crystal	symmetry	expt.	theory	result
PtSn3S8	R-3m, no. 166	-	DFT (PBE)	C13 19.38 GPa; C33 97.17 GPa; C44 25.16 GPa; ν (Hill average) 0.230; longitudinal wave velocity of the polycrystalline aggregate 4.002 km/s; S-wave velocity of the polycrystalline material 2.371 km/s
MgGeN2	P3m1, no. 156	MgGeN2 (Pna21): band gap 4.28 eV (film, optical transmittance)	PBE0	calculated Eg (direct) 2.064 eV